Calculated properties

PET-OMAD-S (machine-learned potential) gives tetragonal Tl5Sb4Bi [I-4m2] an incompressibility of 37 GPa. DFT (LDA) gives hexagonal HfSe2 [P63/mmc] an incompressibility of 46 GPa. MACE-MPA-0 (machine-learned potential) predicts that trigonal Ge3C [P3m1] has an incompressibility of 105 GPa. PET-OMAD-S (machine-learned potential) predicts that InGa4AlN6 [P3m1] has an incompressibility of 170 GPa. DFT (r2SCAN) gives rock-salt SnTe [Fm-3m] an incompressibility of 44 GPa. As measured, it has a bulk modulus of 42 GPa (rock-salt). GFN1-xTB (tight binding) gives wurtzite GaN [P63mc] an incompressibility of 98 GPa. Experiment gives it a bulk modulus of 210 GPa (isotropic average of measured elastic constants). MACE-MPA-0 (machine-learned potential) gives monoclinic Nb2ZrHfO8 [Cm] an incompressibility of 139 GPa. DFT (LDA) predicts that Sr2TiHfO6 [P4mm] has an incompressibility of 173 GPa. vdW-DF-cx predicts that monoclinic SnSSe [P2/m] has an incompressibility of 39 GPa. EAM (force field) gives W3Ag [P2/m] an incompressibility of 249 GPa. PET-MAD-S 1.6 (machine-learned potential) gives Pt [Fm-3m] an incompressibility of 215 GPa. As measured, it has a bulk modulus of 278.3 GPa (300 K). PET-OMat-S (machine-learned potential) predicts that AuCo3Sn4 [C2/m] has an incompressibility of 107 GPa.